First-principles data

Calculations on K2MgHfO4 [C2/m, #12] (under uniaxial strain of +1% in the [001] direction) with GGA-PBEsol yield a cell parameter a of 12.21 Å, a lattice parameter b of 3.187 Å, a c lattice constant of 5.588 Å, a ρ_calc of 5.327 g/cc, a mean distance to the closest neighbouring atom of 2.243 Å and a minimum distance from K to its nearest neighbors of 2.663 Å.
Calculations on Ga8P5As2Sb [R3m] with GGA-PBEsol yield a formation energy per atom of -0.31 eV per atom.
With Stillinger-Weber (force field), we obtain for a 2D form of ordered W0.5Mo0.5Te2 (remark: without LO-TO splitting) a maximum zone-center phonon frequency (no LO-TO splitting) of 315 cm-1.
In the lab, SiO2 (P213) shows a volume of 15.29 Å³/atom (diffraction). Calculations on SiO2 [P213, #198] with GGA-PBE yield a cell volume per atom of 15.8 Å3/atom.
With GGA-PBE, we obtain for Mg2SnSiO6 [R3] a formation energy per atom of -2.34 eV per atom.
With LAK, we obtain for Ta2V2TiC5 [I4/mmm, #139] a density of states within about 0.2 eV of the Fermi energy of 0.471 states/eV per atom.
With Stillinger-Weber (force field), we obtain for CdHgSSe [R3m, #160] ((0001) plane strained biaxially by -4.5%) an E_strained − E_unstrained of 40.80 meV/atom and an average in-plane stress (tensile positive) of -5.668 GPa.
With LAK, we obtain for ordered In0.75Al0.25P [I-42m, #121] (remark: doubtful: it includes the strain energy of another functional's geometry) a configurational energy (P-4m2 ordering taken as zero) of -9.404 meV/atom.
Calculations on Al4C2Si [R3m, #160] with r2SCAN+rVV10 yield a density of states within about 0.2 eV of the Fermi energy of 0.291 states/eV per atom.
Calculations on Ag6AsPS6 [R3, #146] (under uniaxial strain of +1.2% in the [0001] direction) with PET-OMAD-S (machine-learned potential) yield a cell volume per atom of 20.2 Å3/atom.
Calculations on Pb2Sn2S3Se [Pm, #6] (applied [010]–[100] shear of +3%) with GGA-PBEsol yield a mean distance to the closest neighbouring atom of 2.855 Å, a minimum distance from Sn to its nearest neighbors of 2.785 Å and a maximum first-shell Sn–neighbour separation r_max of 3.028 Å.
Calculations on In7AlAs3Sb5 [P3m1, #156] with GGA-PBEsol yield a cell parameter a of 4.452 Å, a c lattice constant of 29.32 Å, a ρ_calc of 5.492 g/cc and a mean distance to the closest neighbouring atom of 2.695 Å.
Experimentally, unstrained CuO (C2/c) has a volume of 10.11 Å³/atom (diffraction). With AM05, we obtain for CuO [P42/mmc] (-2% uniaxial strain along [110]) a cell volume per atom of 10.8 Å3/atom.
With PBE+D3(BJ), we obtain for BiSb3Te6 [Cm, #8] a cell volume per atom of 32.0 Å3/atom.
With GGA-PBEsol, we obtain for omega-phase Ti a D(EF) of 0.912 states/eV per atom.
With GGA-PBE, we obtain for SnSi2C3 [P3m1, #156] a lowest ω_opt(Γ) (< 0 if imaginary) of 118.8 cm-1.
Measurements on GeS (Pnma) find a smallest direct gap of 1.6 eV (single crystal, room-temperature absorption). With GGA-PBE, we obtain for GeS [R3m, #160] a calculated Eg^dir of 0.516 eV.
With r²SCAN, we obtain for Pb4GeSn3 [P2] a formation energy per atom of 0.14 eV per atom.
Calculations on PdCuNiSn [Pmm2, #25] with GGA-PBEsol yield a density of states within about 0.2 eV of the Fermi energy of 0.498 states/eV per atom.
With PET-OMAD-S (machine-learned potential), we obtain for TaTiSi2 [Cmmm, #65] ((010) plane strained biaxially by -0.8%) (remark: without LO-TO splitting) a maximum zone-center phonon frequency (no LO-TO splitting) of 405 cm-1.
With GGA-PBEsol, we obtain for Sr2HfTiO6 [Amm2, #38] ((001) plane strained biaxially by -1.6%) a cell parameter a of 7.793 Å, a lattice parameter b of 5.604 Å, a c lattice constant of 5.812 Å, a ρ_calc of 6.510 g/cc, a mean distance to the closest neighbouring atom of 2.059 Å and a minimum distance from O to its nearest neighbors of 1.851 Å.
Calculations on KBiTi2O6 [P4/mmm, #123] (at p = 2.5 GPa) with GGA-PBEsol yield a volume change of -1.279 %.
As measured, unstrained NaSn2As2 (R-3m) has a volume of 25.55 Å³/atom (diffraction). With r²SCAN, we obtain for NaSn2As2 [R-3m, #166] ((0001) plane strained biaxially by -1.5%) a cell volume per atom of 25.3 Å3/atom.
Calculations on Ba2TiSnO6 [Amm2, #38] (under uniaxial strain of +1.6% in the [001] direction) with GGA-PBEsol yield a cell parameter a of 8.021 Å, a lattice parameter b of 5.786 Å, a c lattice constant of 5.908 Å, a ρ_calc of 6.507 g/cc, a mean distance to the closest neighbouring atom of 2.125 Å and a minimum distance from O to its nearest neighbors of 1.845 Å.
With PBE+U, we obtain for Li2Ni2BiO6 [C2221] a cell parameter a of 5.365 Å, a lattice parameter b of 9.166 Å and a c lattice constant of 10.15 Å.
Experiment gives unstrained TiN (rock-salt (B1), Fm-3m) a band gap of 0 eV (a metal, no gap). Calculations on TiN [Fm-3m, #225] (lattice parameters set to ZrN values) with RPBE yield a calculated band gap of 0.00 eV.
When Ag2O (Pn-3m) is measured, the volume is 17.50 Å³/atom (diffraction). With LDA, we obtain for Ag2O [Fm-3m, #225] a cell volume per atom of 14.5 Å3/atom.
With GGA-PBE, we obtain for a 2D form of InS (uniaxial strain of -0.75% in the sheet plane, transverse to the shortest primitive vector) a lowest ω_opt(Γ) (< 0 if imaginary) of 43.77 cm-1.
With GGA-PBEsol, we obtain for Na2Li2OI2 [I4/mmm, #139] a calculated Eg^dir of 3.185 eV.
Calculations on CoNiSi4 [P4/mmm] with r²SCAN yield a cell volume per atom of 12.6 Å3/atom.
With GGA-PBEsol, we obtain for Rh3Te8 [R-3] a density of states within about 0.4 eV of the Fermi energy of 0.340 states/eV per atom.
Calculations on VIr3B4 [P63/m, #176] with GGA-PBE yield a net magnetization of 0.21 μB per atom.